Calculated properties

ordered LiBa0.5Sr0.5P (space group P-3m1, no. 164) | DFT-r2SCAN | a-axis length 4.439 Å | c 8.365 Å | ρ 3.499 g/cm^3 | average nearest-neighbor distance 2.805 Å
Au2CaGa2Sc (space group P-3m1, no. 164), at p = 4 GPa | DFT-r2SCAN | a-axis length 4.431 Å | c 6.755 Å | ρ 8.941 g/cm^3 | average nearest-neighbor distance 2.728 Å | distance from scandium to the closest atom in its first coordination shell 2.934 Å | longest Sc bond length in the first coordination shell 2.945 Å
1T-Se2Sn, +2.25% axial strain in the [1-100] direction | r2SCAN+D3(BJ) | a-axis length 3.885 Å | c 6.177 Å | ρ 5.768 g/cm^3 | average nearest-neighbor distance 2.710 Å | distance from tin to the closest atom in its first coordination shell 2.710 Å | longest Sn bond length in the first coordination shell 2.744 Å; vs expt.: unstrained Se2Sn (P-3m1): a = 3.811, c = 6.141 Å (diffraction); unstrained Se2Sn (trigonal, P-3m1): density 6.01 g/cm³
AuNi2Sn2 (space group P3m1, no. 156), at p = 3 GPa | DFT-r2SCAN | a-axis length 4.256 Å | c 5.273 Å | ρ 11.08 g/cm^3 | average nearest-neighbor distance 2.561 Å
CoIrV (space group P63/mmc, no. 194) | DFT-r2SCAN | a-axis length 4.039 Å | c 5.222 Å | ρ 13.60 g/cm^3 | average nearest-neighbor distance 2.425 Å
AgP2 (space group P21/c, no. 14), biaxially strained by +1% in the (100) plane | DFT-r2SCAN | a-axis length 6.161 Å | unit cell dimension b 5.135 Å | c 7.922 Å | ρ 4.896 g/cm^3 | average nearest-neighbor distance 2.305 Å | distance from phosphorus to the closest atom in its first coordination shell 2.204 Å; vs expt.: AgP2 (P21/c): a = 6.217, b = 5.059, c = 7.806 Å (on the paper's own axes); unstrained AgP2 (P21/c): density 5.01 g/cm³
dolomite-type C2MgO6Sr, biaxially strained by -1% in the (0001) plane | DFT-r2SCAN | a-axis length 4.863 Å | c 16.66 Å | ρ 3.387 g/cm^3 | average nearest-neighbor distance 1.487 Å | distance from strontium to the closest atom in its first coordination shell 2.541 Å | longest Sr bond length in the first coordination shell 2.541 Å
N5Sc3Y2 (space group C2/m, no. 12) | DFT-HSE06 | a-axis length 10.91 Å | unit cell dimension b 3.296 Å | c 8.089 Å | ρ 5.027 g/cm^3 | average nearest-neighbor distance 2.250 Å | β (conventional cell) 119.6 degrees
rock-salt MgS (space group Fm-3m) | DFT-PBEsol | a-axis length 5.178 Å | ρ 2.696 g/cm^3 | average nearest-neighbor distance 2.589 Å | mean interatomic distance between sulfur and its 6 nearest neighbouring atoms 2.589 Å; vs expt.: a = 5.19 Å (NaCl, 298 K), density 2.66 g/cm³ (NaCl type)
ordered AgBr0.5Cl1.5 (space group Pm, no. 6) | r2SCAN+D3(BJ) | a-axis length 6.661 Å | unit cell dimension b 3.607 Å | c 6.787 Å | ρ 4.500 g/cm^3 | average nearest-neighbor distance 2.488 Å | mean interatomic distance between chlorine and its 2 nearest neighbouring atoms 2.472 Å
CuNiP (space group F-43m, no. 216) | DFT-r2SCAN | a-axis length 5.317 Å | ρ 6.772 g/cm^3 | average nearest-neighbor distance 2.302 Å
CHfMoN (space group P31m, no. 157) | DFT-r2SCAN | a-axis length 5.292 Å | c 5.900 Å | ρ 10.46 g/cm^3 | average nearest-neighbor distance 2.087 Å